Simulation summary

Crystal	Symmetry	Case	Method	Remark	Result	experiment
PbCo2F6	P-31m	neutral Pb-on-Co antisite defect (PbCo), 27-atom host supercell	B1WC	doubtful: the result may owe much to the strain of another method's geometry	calculated largest gap near EF 2.190 eV; calculated HOMO-LUMO gap 2.190 eV	-
triclinic CuWO4	-	-	PBE0-1/3	not the ground state; doubtful	calculated largest gap near EF 4.856 eV	band gap = 2.25 eV
Cd6STe5	P3m1	-	DD-PBE0	-	calculated largest gap near EF 1.171 eV; calculated HOMO-LUMO gap 1.171 eV	-
6H-ZnS	-	-	MS-PBEl	-	calculated largest gap near EF 2.637 eV; calculated HOMO-LUMO gap 2.637 eV	band gap = 3.84 eV (6H)
BaWO4	C2/c	-	HSE	-	calculated largest gap near EF 6.232 eV; calculated HOMO-LUMO gap 6.232 eV	-
InGaAl2P4	P2221	-	HSE	-	calculated largest gap near EF 2.191 eV; calculated HOMO-LUMO gap 2.191 eV	-
Zn4S2SeTe	P3m1	neutral Te vacancy (site 1 of 2), 48-atom cell	HSE06@PBE	-	calculated largest gap near EF 1.308 eV; calculated HOMO-LUMO gap 1.308 eV	-
Cd2ZnSeTe2	P3m1	Br substituting for Se (next to 3 Cd and 1 Zn), 1 in 6	r²SCAN+D3(BJ)-ATM	-	calculated largest gap near EF 0.337 eV; calculated HOMO-LUMO gap 0.000 eV	-
CsSn2Br5	Fmmm	neutral Br interstitial, 32-atom cell	HSE	-	calculated largest gap near EF 2.675 eV; calculated HOMO-LUMO gap 0.000 eV	undoped CsSn2Br5 (I4/mcm): optical gap = 3.3 eV (powder, diffuse reflectance)
MgCd2Hg2Te5	Cm	neutral Hg interstitial, 30-atom cell	HSE	-	calculated largest gap near EF 1.010 eV; calculated HOMO-LUMO gap 1.010 eV	-
wolframite-type ScTaO4	-	Hf-for-Ta substitution (HfTa), 1 in every 4 substituted	HSE	-	calculated largest gap near EF 5.160 eV; total spin magnetic moment of the cell 1 μ_B; maximum local spin moment 0.276 μ_B	-
Hg3ZrSe2Br6	P2_1/c	Al-for-Hg substitution (AlHg) (site 1 of 2), 8.33% Al-doped	HSE	doubtful: a missing or small moment may come from starting with too little spin, or none	calculated largest gap near EF 2.572 eV; calculated HOMO-LUMO gap 0.000 eV	-
ScIn2AlN4	P2/m	As substituting for N (next to 2 Al, 3 In and 1 Sc), 1 in 16	r²SCAN	-	calculated largest gap near EF 1.252 eV; calculated HOMO-LUMO gap 1.252 eV	-
MgFePO5	P1	neutral vacant Fe site (VFe), 32-atom host supercell	HSE	-	calculated largest gap near EF 1.930 eV; calculated HOMO-LUMO gap 1.930 eV; total spin magnetic moment of the cell 4 μ_B; maximum local spin moment 3.435 μ_B	-
In3Al4P2As5	P1	S-for-P substitution (SP) (site 2 of 2), 1 in every 4 substituted	HSE	-	calculated largest gap near EF 1.663 eV; calculated HOMO-LUMO gap 0.000 eV	-
Ba3SeF3	R-3	Sb substituting for Se, 1 in 4	CAM-B3LYP	doubtful	calculated largest gap near EF 2.633 eV	-
CaTlTeI	R3m	neutral I self-interstitial (I_i), 28-atom host supercell	DD-RSH-CAM	-	calculated largest gap near EF 1.832 eV	-
Rb2Zn2OS2	C2/m	neutral O interstitial, 28-atom cell	r²SCAN	-	calculated largest gap near EF 2.594 eV; calculated HOMO-LUMO gap 2.594 eV	-
Ba3W2O9	R-3c	Ca-for-Ba substitution (CaBa), 1 in every 6 substituted	HSE	-	calculated largest gap near EF 5.159 eV; calculated HOMO-LUMO gap 5.159 eV	-
BeHgGeSe4	I-4	neutral vacant Hg site (VHg), 35-atom host supercell	HISS	-	calculated largest gap near EF 1.485 eV; calculated HOMO-LUMO gap 0.000 eV; total spin magnetic moment of the cell 2 μ_B; maximum local spin moment 0.255 μ_B	-
PbCdSnS3	P3m1	neutral Cd-on-Pb antisite defect (CdPb), 24-atom host supercell	HSE	-	calculated largest gap near EF 0.737 eV; calculated HOMO-LUMO gap 0.737 eV	-
NaAg3TiSe4	P-43m	Cl-for-Se substitution (ClSe), 1 in every 16 substituted	HSE	doubtful	calculated largest gap near EF 1.222 eV	-
KNaZnO2	C2/c	Se-for-O substitution (SeO), 5% Se-doped	r²SCAN+D4	-	calculated largest gap near EF 2.351 eV; calculated HOMO-LUMO gap 2.351 eV	-
triclinic BiTaO4	-	-	B1WC	-	calculated largest gap near EF 4.157 eV; calculated HOMO-LUMO gap 4.157 eV	band gap = 2.77 eV (powder, UV-visible diffuse reflectance)
Mg2YBiO6	R3	neutral Y-on-Mg antisite (site 1 of 2), 40-atom cell	LDA	-	calculated largest gap near EF 2.940 eV; calculated HOMO-LUMO gap 0.000 eV	-
RbLiSe	P4/nmm	neutral Li-on-Se antisite, 24-atom cell	r²SCAN	-	calculated largest gap near EF 1.239 eV; calculated HOMO-LUMO gap 0.101 eV	-
β-HfMo2O8	-	Bi-for-Hf substitution (BiHf), 1 in every 4 substituted	HISS	-	calculated largest gap near EF 2.442 eV; calculated HOMO-LUMO gap 1.019 eV; total spin magnetic moment of the cell 1 μ_B; maximum local spin moment 0.207 μ_B	-
V2Si2O7	Fd-3m	Cl-for-O substitution (Cl_O) (next to 2 Si), 1 in every 28 substituted	HSE	-	calculated largest gap near EF 1.652 eV; calculated HOMO-LUMO gap 0.237 eV; total spin magnetic moment of the cell 17 μ_B; maximum local spin moment 2.010 μ_B	-
Na2LaBiTe4	P2/m	Sr-for-La substitution (SrLa), 1 in every 4 substituted	r²SCAN	-	calculated largest gap near EF 1.669 eV; calculated HOMO-LUMO gap 0.000 eV	-
half-Heusler TiPtGe	-	W-for-Ti substitution (WTi), 1 in every 8 substituted	RS-DDH	doubtful: the run may have ended in a false, metastable or unconverged electronic or spin state	calculated largest gap near EF 1.004 eV; calculated HOMO-LUMO gap 0.000 eV; total spin magnetic moment of the cell 0.250 μ_B; maximum local spin moment 0.224 μ_B	-
Mg3Zn3S2Te4	P1	Bi-for-Mg substitution (BiMg) (next to 2 S and 2 Te), 1 in every 9 substituted	r²SCAN+D3(BJ)-ATM	-	calculated largest gap near EF 1.049 eV; calculated HOMO-LUMO gap 0.533 eV	-
Ba2Sc2O5	P4/mmm	Y-for-Sc substitution (YSc), 1 in every 8 substituted	GGA-PBEsol	-	calculated largest gap near EF 1.621 eV; calculated HOMO-LUMO gap 1.621 eV	-